Simulation summary

Heusler Ni2TiGa (space group Fm-3m) | optB88-vdW | total magnetic moment per atom: 0.00 μB per atom
A15 Mo3Si (space group Pm-3n, #223) | AM05 | c33: 514 GPa | c44: 124 GPa | c66: 124 GPa [expt.: C44 130 GPa (single crystal, nanoindentation)]
ZnCr2O4 (space group Fd-3m), on the r2SCAN+U structure | r2SCAN0 | theoretical direct gap E_g^dir: 6.11 eV
rhombohedral ReCl3 (space group R-3m, #166) | MS2 (remark: it relaxed far from the starting structure) | formation energy: -0.69 eV atom⁻¹ [expt.: formation enthalpy -264 kJ/mol (298 K)]
orthorhombic Bi6Cu3S10I (space group Pnma, #62) | optB88-vdW | theoretical band-gap energy: 0.58 eV
Tl2O (space group R-3m) | vdW-DF3-opt2 | theoretical direct gap E_g^dir: 0.56 eV
cristobalite-like BPO4 | revPBE+D3 (remark: of the electrons alone, at long wavelengths) | index of refraction: 1.63 | birefringence Δn: 0.0123 [expt.: refractive index 1.597 (high-cristobalite type, at 589 nm, mean index), size of the birefringence 0.0052 (at 1014 nm)]
monoclinic Sr2CaWO6 | PBE0 | V/N: 13.8 A^3/atom [expt.: volume 13.84 Å³/atom (293 K, diffraction)]
CrAs (space group Pnma) | BEEF-vdW | V/N: 16.4 A^3/atom [expt.: volume 15.57 Å³/atom (diffraction)]
GdScS3 (space group Pnma) | optB88-vdW | V/N: 21.5 A^3/atom [expt.: volume 21.24 Å³/atom (diffraction)]
Ni31Si12 (space group P321) | PBE+D3 | formation energy: -0.56 eV atom⁻¹ [expt.: formation enthalpy -1850 kJ/mol]
Ba2YCu4O8 (Y124) | optB86b-vdW | total magnetic moment per atom: 0.00 μB per atom
rock-salt KBr (space group Fm-3m) | HSEsol | a-axis lattice constant: 6.550 Å [expt.: a = 6.597 Å (rock salt)]
orthorhombic SiSe2 (space group Ibam) | rev-vdW-DF2 | a-axis lattice constant: 5.986 Å | unit-cell parameter b: 9.437 Å | c-axis lattice parameter: 5.898 Å [expt.: a = 5.76, b = 6.03, c = 9.76 Å (diffraction, on the paper's own axes)]
CdSiP2 (space group I-42d) | PBE+D3 | c33: 105 GPa | c44: 54.1 GPa | c66: 51.1 GPa
monoclinic CeMoO4Cl (space group Pc, #7) | r2SCAN+rVV10 (remark: in its own antiferromagnetic order) | total magnetic moment per atom: 0.00 μB per atom
hexagonal ZrIrSn (space group P-62c, #190) | BEEF-vdW | a-axis lattice constant: 7.421 Å | c-axis lattice parameter: 7.389 Å [expt.: a = 7.321, c = 7.322 Å (single crystal, single-crystal X-ray diffraction)]
trigonal Cs2HfF6 (space group P-3m1, #164) | B3LYP (remark: the highest polar mode's) | ν_TO(Γ): 458 cm-1
ZnIn2Te4 (space group I-4) | r2SCANh | formation energy: -0.55 eV atom⁻¹
CdI2-type CoI2 | HSE06+D3 (remark: D3 may have made this false) | theoretical direct gap E_g^dir: 2.65 eV
orthorhombic BaNiF4 (space group Cmc21, #36) | GGA-PBEsol | a-axis lattice constant: 4.126 Å | unit-cell parameter b: 14.399 Å | c-axis lattice parameter: 5.746 Å [expt.: a = 4.14 Å (on the paper's own axes)]
LiIO3 (space group P63) | r2SCAN0 | formation energy: -0.93 eV atom⁻¹ [expt.: formation enthalpy -122.35 kcal/mol (298 K)]
monoclinic Cs2CO3 (space group P21/c, #14) | HSE06+D3 | a-axis lattice constant: 6.117 Å | unit-cell parameter b: 10.352 Å | c-axis lattice parameter: 7.804 Å | β angle: 97.36 °
monoclinic Li2MoO3(TeO3) (space group P21/c, #14) | vdW-DF2 | V/N: 13.2 A^3/atom [expt.: volume 12.17 Å³/atom (293 K, diffraction)]
antifluorite Be2B | r2SCANh | V/N: 7.9 A^3/atom [expt.: volume 8.49 Å³/atom (diffraction)]
tetragonal EuIr2Si2 (space group I4/mmm, #139) | revPBE+D3 | formation energy: -1.03 eV atom⁻¹
tetragonal Cs5P5Se12 (space group P-4, #81) | HSE | formation energy: -0.70 eV atom⁻¹
orthorhombic BiO(IO3) (space group Pca21, #29), cell and ions relaxed in r2SCAN+rVV10 | r2SCANh | theoretical band-gap energy: 3.48 eV [expt.: band gap 3.0 eV (powder, UV-vis diffuse reflectance)]
TlBiS2 (space group R-3m) | HSE | formation energy: -0.42 eV atom⁻¹
Fe2TiO4 (space group Imma) | rev-vdW-DF2 | V/N: 10.6 A^3/atom [expt.: Fe2TiO4 (Fd-3m): volume 11.14 Å³/atom (diffraction)]
cubic EuTiO3 (space group Pm-3m, #221) | HSE06+D3 (remark: in its own antiferromagnetic order) | total magnetic moment per atom: 0.00 μB per atom [expt.: EuTiO3 (perovskite, slightly tetragonal at low temperature, I4/mcm): saturation moment per atom 1.346 μB (powder, SQUID magnetometry)]
cubic Cs2AgBiBr6 (space group Fm-3m, #225) | PBE0 | theoretical band-gap energy: 2.82 eV [expt.: band gap 1.95 eV (double perovskite, diffuse reflectance)]